Calculated properties

SiCH6Br2 (P-1) by r2SCAN+D4 -> volume 15.2 Å³/atom
tetragonal Ba₂FeIF₆ (P4/mmm, No. 123) by r2SCAN+U -> volume 28.4 Å³/atom
franklinite (ZnFe₂O₄) by PBE -> volume 10.9 Å³/atom; vs experiment: volume = 10.74 Å³/atom (diffraction)
orthorhombic RbMnFeS₃ (C222₁, No. 20) by r2SCAN -> volume 25.0 Å³/atom
cubic RbSbCl₆ (F4̄3m, No. 216) by PBE -> volume 36.0 Å³/atom
tetragonal Nb₃O₇ (I4̄m2, No. 119) by r2SCAN -> volume 13.7 Å³/atom
Y3SiTe6 (P-1) by r2SCAN+rVV10 -> volume 33.9 Å³/atom
rhombohedral NiCrF₆ (R3̄, No. 148) by r2SCAN+U -> volume 11.5 Å³/atom